Crystal; Symmetry; Case; Theory; Remark; Result; expt.
La₃Ag; P6₃/mmc, No. 194; -; DFT (PBEsol); -; DOS within ~0.2 eV of EF 1.288 states/eV per atom; -
ordered Ga₀.₂₅Al₀.₇₅As; Pmm2, No. 25; -; revTPSS; -; calculated Eg^dir 1.451 eV; Ga0.25Al0.75As (alloy, F-43m): smallest direct gap 2.42 eV (300 K, Schottky barrier photoresponse)
BiSbTe₃; Immm, No. 71; -; SevenNet-l3i5 (machine-learned potential); -; "Hill shear modulus 8.70 GPa; E_VRH 24.33 GPa"; -
PtPdSi₂; Pmn2₁, No. 31; -2% uniaxial strain along [100]; PET-MAD-S 1.6 (machine-learned potential); -; "energy relative to the unstrained structure 2.208 meV per atom; uniaxial tensile stress (negative in compression) -2.362 GPa"; -
antifluorite Li₂Se; -; -; MACE-MPA-0 (machine-learned potential); without LO-TO splitting; highest phonon wavenumber at q = 0 (without LO–TO splitting) 340 cm⁻¹; -
trigonal Te; -; +1.5% biaxial strain in the (10-10) plane, other dimensions held; PBEsol+D3; -; calculated E_gap 0.00 eV; unstrained Te (P3121): band gap 0.33 eV
Ba₂ZrTiO₆; P4/mmm, No. 123; -; DFT (PBEsol); -; volume per atom 13.7 Å³ per atom; -
RuAsSb; Pmn21; -; DFT (PBEsol); -; volume per atom 18.8 Å³ per atom; -
In₂Al₂N₃P; Pmm2, No. 25; +1.5% biaxial strain in the (001) plane; r2SCAN meta-GGA; -; "d_max from N to its first coordination shell 2.198 Å; relative change in the (001) interplanar spacing -2.078 %"; -
ZnGeCl₆; R-3, No. 148; on the lattice of ZnSnCl6; WC; -; calculated E_gap 1.16 eV; -
InGaNSb; Pmn21; -; SevenNet-0 (machine-learned potential); -; softest optical mode frequency at q = 0 (negative if unstable) 16.17 cm⁻¹; -
CaBaTi₂O₆; P4/mmm, No. 123; -; DFT (PBE); -; E_form -3.09 eV atom⁻¹; -
TaVO₅; P2₁/m, No. 11; +3.6% shear strain between [100] and [010]; PBE+D3(BJ); doubtful: the cells may differ in a second way, such as a distortion that only some of them made, so their differences needn't come from the stated change; electron band mass 1.76 m0; -
TiSiC2; R3m; -; SevenNet-l3i5 (machine-learned potential); without LO-TO splitting; highest phonon wavenumber at q = 0 (without LO–TO splitting) 733 cm⁻¹; -
MoReS₂Se₂; P3m1, No. 156; -; PBE+D3(BJ); -; DOS within ~0.4 eV of EF 0.418 states/eV per atom; -
hexagonal diamond Si; P63/mmc; -; r2SCAN meta-GGA; -; "longitudinal wave speed cL in a polycrystal 9.020 km s⁻¹; transverse acoustic velocity vT in polycrystalline form 5.433 km s⁻¹; θD from the mean sound velocity 657.7 K"; "Si (Fd-3m): transverse speed of sound 5.33 km/s, Debye temperature 640 K; Si (cubic, Fd-3m): longitudinal speed of sound 9 km/s"